With hybrid DFT (HSE06), we obtain for tetragonal AgIn2AsSe2 (space group I-4m2) a calculated smallest direct gap of 0.51 eV and a calculated band gap with SOC of 0.42 eV.

With hybrid DFT (HSE06), we obtain for Zn2MoO4(SeO3) (space group P21) a calculated smallest direct gap of 5.38 eV, a crystal density of 4.37 g/cm³ and an E_hull (compound itself excluded from the hull) of -3 meV/atom. Experimentally, it has a density of 4.545 g/cm³ (monoclinic, X-ray density).

Calculations on the (112) surface of HfMoSi (space group Pnma) with r2SCAN+rVV10 yield a γ_surf of 2.73 J m⁻².

Calculations on tetragonal Mg2ZrIn4 (space group I4/mmm) with DFT (r2SCAN) yield a crystal density of 5.90 g/cm³, an E_hull (compound itself excluded from the hull) of -5 meV/atom, an E_coh per atom of 2.94 eV per atom and a DOS(EF) of 0.26 per eV per atom.

With HSE06, on the structure from r2SCAN+rVV10, of the electrons alone, at long wavelengths, we obtain for tetragonal AgAl3As2Te2 (space group P-4m2) a birefringence Δn calculated with HSE06 of 0.054 and a HSE06 refractive index of 2.783.

Calculations on tetragonal ordered ScSe0.5S0.5 (space group P4/mmm) with DFT (r2SCAN) yield a bulk modulus B0 of 96 GPa.

Calculations on monoclinic indium disilicate (In2Si2O7) (space group P21/c) with DFT (r2SCAN) yield an electronic contribution to the dielectric constant from r2SCAN of 3.25.

Calculations on monoclinic TlGdW2O8 (space group C2/c) with r2SCAN+U yield a ΔHf of -2.52 eV per atom.

With r2SCAN+rVV10, we obtain for tetragonal NaInTe2 (space group I4/mcm) a volume per atom of 30.8 Å³/atom. When it is measured, the volume is 31.53 Å³/atom (diffraction).

With Boltzmann transport at a constant relaxation time (r2SCAN's bands fitted to HSE06's, with spin-orbit coupling), we obtain for SiTeS (space group P21/c) (temperature: 600, bands: hse06, doping: 19) a Seebeck coefficient at 600 K and an electron concentration of 10¹⁹ cm⁻³ in the constant relaxation time approximation of -464 uV/K, a m*_cond (10¹⁹ electrons/cm³, 600 K) of 0.85 m_0, an electron Fermi-surface complexity factor (carrier density 10¹⁹ cm⁻³, T = 600 K) of 3.2, a doping-optimized n-type power factor at 600 K for a 10 fs scattering time of 29.9 μW/(cm K²), a best-axis power factor S²σ at optimal electron doping at 600 K for a relaxation time of 10 fs of 44.7 μW/(cm K²) and a best-to-worst-axis S²σ ratio at 600 K, at the electron concentration that maximises the best-axis S²σ of 10.3.

With DFT (r2SCAN), we obtain for monoclinic Ba5YO6 (space group C2/m) an elastic shear modulus of 42 GPa and a modulus of elasticity of 107 GPa.

Calculations on tetragonal Y8InSe4 (space group I4/m) with anisotropic Eliashberg theory in r2SCAN yield an anisotropic Migdal–Eliashberg critical temperature Tc (r²SCAN, SOC-corrected where applicable) of 0.0 K.

With DFT (r2SCAN), we obtain for the (3 1 0) surface plane of cubic Sc2InS4 (space group Fd-3m) a γ_surf of 0.47 J m⁻².

With r2SCAN+U+rVV10, we obtain for monoclinic Li3Mn2Cl8 (space group C2/m) a maximum atomic magnetic moment μ_max of 4.14 μ_B, a saturation magnetic polarisation Js of 0.40 T, a magnitude of the spin polarization at the Fermi level of 100 % and an E(lowest non-FM order) − E(FM) of 11 meV per magnetic atom.

Calculations on tetragonal Ti4TaC4 (space group I4/m) with r2SCAN+rVV10 yield a crystal density of 6.82 g/cm³, an E_hull (compound itself excluded from the hull) of 56 meV/atom, an E_coh per atom of 7.46 eV per atom and a DOS(EF) of 0.42 per eV per atom.

With DFT (r2SCAN), we obtain for triclinic Al2Ge4O10(O2) (space group P-1) an electronic contribution to the dielectric constant from r2SCAN of 2.81.

Calculations on the (10-13) surface plane of trigonal CaCdSeS (space group P3m1) with DFT (r2SCAN) yield a γ_surf of 0.47 J m⁻².

With DFT (r2SCAN), we obtain for HgCd3Te4 (space group P-43m) (temperature: 300) a c-axis lattice thermal conductivity at 300 K from the Boltzmann transport equation with r2SCAN of 1.46 W/(m K).

With r2SCAN+rVV10, we obtain for cubic ordered InSb0.25As0.75 (space group P-43m) a bulk modulus B0 of 56 GPa.

With DFT (r2SCAN), we obtain for hexagonal scandium monoselenide (ScSe) (space group P63/mmc) a phonon-limited resistivity at 300 K along the most conductive direction (r2SCAN, with any spin-orbit correction) of 23.27 uOhm cm.

With r2SCAN+rVV10, we obtain for monoclinic Cu2ZnSiSe3S (space group Cm) a bulk modulus B0 of 79 GPa.

Calculations on dolomite-type SrSn(BO3)2 (space group R-3) (temperature: 300, mass of: Sn, mass: 91.2) with Boltzmann equation in r2SCAN, with Sn's mass set to 91.2 yield an average lattice thermal conductivity at 300 K (BTE, r2SCAN) with the atomic mass of one element changed of 7.73 W/(m K), a maximum directional κL at 300 K from the r2SCAN phonon Boltzmann transport equation with one element's mass modified of 8.85 W/(m K), a r2SCAN BTE phonon thermal conductivity κph in the direction of poorest heat conduction at 300 K, with one element assigned a different mass of 5.50 W/(m K), a r2SCAN-BTE phonon thermal conductivity anisotropy factor (highest/lowest direction) at 300 K after changing the atomic mass of one element of 1.61, an orientationally averaged lattice thermal conductivity κl at 300 K with monoisotopic elements and mass substitution on one species (Peierls–Boltzmann equation, r2SCAN) of 7.83 W/(m K) and an average phonon linewidth-to-frequency ratio at 300 K from the r2SCAN Boltzmann transport equation with the mass of one element modified of 1.41 %.

With DFT (r2SCAN), we obtain for monoclinic Ga2Se5 (space group C2/m) a crystal density of 4.79 g/cm³, an E_hull (compound itself excluded from the hull) of 36 meV/atom and an E_coh per atom of 3.08 eV per atom.

With r2SCAN+rVV10, we obtain for cubic Ca4S3 (space group I-43d) a net spin moment of 0.29 μB per atom.

With DFT (r2SCAN), we obtain for Mg2Cd3Se5 (space group Cmc21) a crystal density of 4.66 g/cm³, an E_hull (compound itself excluded from the hull) of 2 meV/atom and an E_coh per atom of 2.97 eV per atom.

With DFT (r2SCAN), we obtain for rhombohedral La3YO6 (space group R-3) (temperature: 300) a κL along the highest-κ direction at 300 K (r2SCAN, BTE) of 7.58 W/(m K), a direction-averaged phonon thermal conductivity of the isotopically pure crystal at 300 K from the Boltzmann transport equation with r2SCAN of 7.23 W/(m K), a proportion of heat-carrying phonon scattering due to four-phonon interactions in an r2SCAN BTE calculation at 300 K of 2.8 %, a phonon mean free path at 50% cumulative lattice thermal conductivity at 300 K (BTE, r2SCAN) of 87.2 nm, a κ_lat along the a axis at 300 K from the phonon Boltzmann equation in r2SCAN of 7.58 W/(m K) and a κ_lat,b (300 K, BTE, r2SCAN) of 7.58 W/(m K).

With HSE06+D3, we obtain for orthorhombic lithium lead iodide (LiPbI3) (space group Cmc21) a calculated smallest direct gap of 3.41 eV, a crystal density of 5.27 g/cm³ and an E_hull (compound itself excluded from the hull) of 49 meV/atom.

With r2SCANh, we obtain for orthorhombic cadmium stannate a ΔHf of -1.54 eV per atom.

With DFT (r2SCAN), we obtain for the (2 2 1) surface plane of cubic MnRh3 (space group Pm-3m) an electron work function of 4.56 eV.

Calculations on tetragonal Ba2Sr2As2O (space group I4/mmm) with Boltzmann equation in r2SCAN+rVV10 yield a relative coherence contribution to the lattice thermal conductivity at 300 K (BTE, r2SCAN) of 8.64 %, a κL anisotropy (max/min) at 300 K from the r²SCAN phonon BTE of 1.41, a minimum principal component of κph(300 K) from the BTE at the r²SCAN level of 1.39 W/(m K), an average phonon broadening relative to mode frequency at 300 K from the BTE with the r2SCAN functional of 4.69 % and a mean phonon thermal conductivity κph at 300 K calculated using r2SCAN with van der Waals corrections of 1.77 W/(m K).

Calculations on orthorhombic Al4SiO7 (space group Pmn21) with hybrid DFT (HSE06) yield a largest eigenvalue of the κl tensor at 300 K (HSE06 + BTE) of 9.70 W/(m K).

Calculations on La3RhSe2 (space group I4/mmm) with DFT (r2SCAN) yield a bulk modulus B0 of 65 GPa.